DFT results

compound & space group & case & theory & remark & magnetic moment per atom [Bohr magnetons per atom] & lab value \\
\hline
VTiO$_4$ & I$\bar{4}$m2, #119 & +0.75% biaxial strain in the (110) plane & PBE & - & 0.16 & - \\
cubic Heusler GaMn$_3$ & - & spins alternating (110) planes & LDA & - & 0.00 & GaMn3 (cubic D0_3, Fm-3m): saturation moment per atom = 0.133 μB (film, 300 K, on V-buffered MgO, possible atomic disorder) \\
Ni$_3$Fe$_3$C$_2$ & C2, #5 & - & revPBE & - & 0.78 & - \\
Ni2SeO & P4/mmm & at 7.5 GPa & revPBE & - & 0.25 & - \\
CrSBr & Pmmn, #59 & - & r2SCAN & - & 1.00 & saturation moment per atom = 0.9167 μB (orthorhombic layered van der Waals, single crystal, in a saturating field, magnetization) \\
NiPd & C2/m & - & r2SCAN & - & 0.56 & - \\
Cr$_4$Y$_2$Ba$_6$O$_{15}$ & C2, #5 & - & r2SCAN & - & 0.00 & - \\
NiCoIrNb & Pmmm, #47 & - & PBE & - & 0.14 & - \\
Pb$_2$TiBeSr & P4/nmm, #129 & on the lattice of CaBeTiPb2 & PBE & doubtful & 0.30 & - \\
NbVO$_4$ & P$\bar{4}$2$_1$m, #113 & - & r2SCAN+rVV10 & - & 0.33 & - \\
VWO5 & Pmm2 & +3% biaxial strain in the (001) plane & PBE & - & 0.09 & - \\
FeRuBi$_2$O$_6$ & C2/m, #12 & - & LAK & - & 0.60 & - \\
NiKCsF$_4$ & P4/mmm, #123 & - & PBE+U & - & 0.00 & - \\
Sn$_2$Fe$_3$Mn$_3$ & P$\bar{6}$m2, #187 & -1.5% biaxial strain in the (0001) plane & r2SCAN & - & 2.03 & - \\
AlMn & P4/mmm, #123 & - & PBE & - & 1.16 & - \\
H4MnO2Br2 & C2/m & +3% uniaxial strain along [010] & HSE06 & not the ground state & 0.56 & - \\
MoRu & Pm-3m & - & vdW-DF-cx & doubtful & 0.00 & - \\
Bi$_2$MnLi & P4/nmm, #129 & - & PW91 & not the ground state & 0.80 & - \\
K3MoF6 & Fm-3m & - & r2SCAN & - & 0.30 & - \\
Ni$_2$PtFe & P2/m, #10 & +1.5% biaxial strain in the (010) plane & PBEsol & - & 1.15 & - \\
Fe$_2$KSb$_2$ & I4/mmm, #139 & - & PBEsol & - & 0.81 & - \\
H12CuSnN2O6 & P-1 & +3% biaxial strain in the (100) plane, other dimensions held & PBEsol+D3(BJ) & - & 0.05 & - \\
TiAl$_2$PbO$_6$ & P$\bar{3}$m1, #164 & - & r2SCAN & - & 0.00 & - \\
Ni$_6$PtFe & P4/mmm, #123 & -4.5% biaxial strain in the (001) plane & LDA & - & 0.77 & - \\